First-principles data

At the r²SCAN level, MgSiB2O6 in R-3, #148 shows a density of 3.45 g/cm³, an energy above competing phases of 61 meV/atom and a cohesive energy of 6.36 eV/atom. At the r²SCAN level, Al2CoMn5Ta4 in Amm2, #38 shows a magnetic moment of 0.26 μB/atom. According to LAK, LiCaP in P4/nmm has a calculated band gap of 1.69 eV. According to HSE, β-FeNaO2 has a magnetic moment of 0.00 μB/atom. As measured, FeNaO2 (R-3m) has a saturation moment per atom of 1.25 μB (in a saturating field, pulsed-field magnetization to 25 T). According to derived from DFT (r2SCAN), Ti2Rb4NH2OF15 in P1, #1 has a band gap of the r2SCAN run from which G0W0 starts of 3.82 eV. According to the RPA on formation and cohesion (on r2SCAN's orbitals), Be2SiO4 in I-42d has a formation energy by the RPA of -3.01 eV per atom and a cohesive energy by the RPA of 5.96 eV per atom. Experiment gives Be2SiO4 (phenakite, R-3) a formation enthalpy of -2143.1 kJ/mol, or -3.1731 eV/atom (298 K). At the r2SCAN+DMFT at 600 K with a fixed double counting, paramagnetic level, Al11Ni12Si in P-3m1, #164 shows a paramagnet's gap by DMFT of 0.0 eV, a mass enhancement by DMFT of 1.14, an electronic heat capacity coefficient γ by DMFT, per formula unit of 23.2 mJ/(mol K²), a largest instantaneous local moment along one axis by DMFT of 0.91 μB and a paramagnet's largest lasting local moment along one axis by DMFT of 0.04 μB. According to r²SCAN, ScGa2N3 in R3m (no spin) has a formation energy of -1.07 eV/atom. At the r²SCAN level, AuZnF3 in P31m, #157 shows a formation energy of -1.80 eV/atom. According to r²SCAN, Ca5GeP2 in P21/m has a formation energy of -1.09 eV/atom. At the r2SCAN+rVV10 level, Mo2MgSe7 in P21, #4 shows a density of 5.47 g/cm³, an energy above competing phases of 56 meV/atom and a cohesive energy of 3.97 eV/atom. At the r²SCAN level, orthorhombic KCN in Pmmn, #59 shows a volume of 22.6 Å³/atom. At the GGA-PBEsol level, Nb3N2 in C2/m shows a volume of 12.1 Å³/atom. According to r2SCAN+U, Cu3O2 in Cmmm has a largest atomic moment of 0.65 μB, a magnetisation of 0.00 T and a lead of parallel spins over the best other order of -22 meV per magnetic atom. According to r²SCAN, Ru4C in P-3m1, #164 has a density of 11.57 g/cm³, an energy above competing phases of 76 meV/atom, a cohesive energy of 6.48 eV/atom and a states at Fermi level of 0.61 per eV per atom. According to r2SCAN+U, ScCu2NaF8 in C2/m, #12 has a bulk modulus of 55 GPa.